Simulation summary

Y$_2$PtZn [P4/mmm] by BLYP → formation energy -0.95 eV/atom
Cd$_4$S$_2$SeTe [Pmm2], external pressure of 3 GPa by rev-vdW-DF2 → volume 22.9 Å³/atom
Ga$_3$AsSb$_2$ [Imm2], [010]–[001] shear strain: +3.6% by PBE0 → theoretical band gap 1.25 eV
SnSi4Ge5 [I-4], +1.6% uniaxial strain along [001] by DFT (PBEsol) → electron effective mass 0.26 m_e
Zn$_2$STe [P$\bar{4}$m2], -0.75% (110) biaxial strain by Stillinger-Weber (force field) → lowest optical phonon at the zone centre (negative if imaginary) 121.2 cm⁻¹
LiOH [P4/nmm], uniaxial [110] strain of -0.8% by PBE+D3(BJ) → lattice constant a 3.492 Å, density 1.598 g/cm³, mean distance to the nearest neighbour 1.293 Å, shortest distance from O to its first shell of neighbours 0.969 Å, longest distance from O to its first shell of neighbours 0.969 Å, mean transverse strain 0.212 % [measured: unstrained LiOH (P4/nmm): density 1.46 g/cm³ (293 K); unstrained LiOH (tetragonal, P4/nmm): a = 3.55, c = 4.35 Å]
GeSiO4 [P21/c], +2.25% uniaxial strain along [001], other dimensions held by PBE+D3 → electron effective mass 0.34 m_e
Ti$_2$TaNbO$_8$ [C2/m] by MS2 (remark: doubtful: it includes the strain energy of another functional's geometry) → formation energy -2.93 eV/atom
hcp Tc [P63/mmc], +2.4% uniaxial strain along [1-100], other dimensions held by DFT (PBE) → density of states within about 0.2 eV of the Fermi level 1.095 states/eV per atom, mean Fermi velocity 4.606 10⁵ m/s, uniaxial stress, positive in tension 10.28 GPa
beta-MnO2 [P42/mnm] by DFT (PBEsol) → density of states within about 0.2 eV of the Fermi level 0.245 states/eV per atom, largest spin moment on one atom 2.421 μB [measured: ordered moment 2.34 μB (for Mn)]
HfPtS2Te2 [Pm], +2% biaxial strain in the (001) plane, other dimensions held by DFT (PBE) (remark: doubtful: the gap is so narrow that the bands may be crossed or inverted) → theoretical band gap 0.09 eV
M'-YTaO$_4$, external pressure of 2.5 GPa by BLYP → theoretical band gap 3.91 eV [measured: YTaO4 (P2/c): optical gap 5.1 eV (at an unstated temperature, from absorption and luminescence, on a powder)]
In$_2$GaP$_3$ [P3m1], -1% (0001) biaxial strain by DFT (PBE) → lattice constant a 4.065 Å, lattice constant c 10.14 Å, density 4.491 g/cm³, mean distance to the nearest neighbour 2.467 Å, shortest distance from Ga to its first shell of neighbours 2.378 Å, longest distance from Ga to its first shell of neighbours 2.460 Å
rock-salt SnSe [Fm-3m], +0.75% biaxial strain in the (001) plane by DFT-LDA → volume 25.9 Å³/atom [measured: unstrained SnSe (Fm-3m): volume 27.27 Å³/atom (diffraction)]
AlB$_4$Sb$_5$ [R3m] by PET-MAD-S 1.6 (machine-learned potential) → volume 20.0 Å³/atom
Li$_2$HCl [P4/mbm] by DFT (PBE) → hole mass (harmonic mean over directions) 0.733 m_e
Zr$_2$Si$_3$C$_4$Ge [R3m] by DFT-LDA → volume 13.5 Å³/atom
LaCu$_2$In [Fm$\bar{3}$m], uniaxial [111] strain of -4.5% by PET-OMat-S (machine-learned potential) → energy relative to the unstrained cell 9.481 meV/atom, uniaxial stress, positive in tension -3.915 GPa
Ga$_3$As$_2$Sb [P3m1] by PET-MAD-S 1.6 (machine-learned potential) (remark: without LO-TO splitting) → highest zone-center phonon 260 cm-1
HfTiSe2Te2, sheet, +0.5% uniaxial strain along a shortest lattice vector by DFT (PBE) (remark: doubtful) → work function 4.83 eV
MgZnO2 [Cm], +4.5% uniaxial strain along [010] by HSE06@PBE → theoretical smallest direct gap 3.424 eV [measured: MgZnO2 (alloy, P63mc): band gap 4.5 eV (film)]
Co$_2$AgCu$_2$ [R$\bar{3}$m] by MACE-MPA-0 (machine-learned potential) → elastic constant C44 37.19 GPa, Poisson's ratio (Hill average) 0.335, longitudinal speed of sound in a polycrystal 4.621 km/s, transverse speed of sound in a polycrystal 2.300 km/s, elastic Debye temperature 327.2 K
MgCdZnO$_3$ [Imm2] by DFT (PBE) → theoretical band gap 0.76 eV
W$_2$Mo$_2$S$_7$Se [Pm] by PBE+D3(BJ) → formation energy -0.95 eV/atom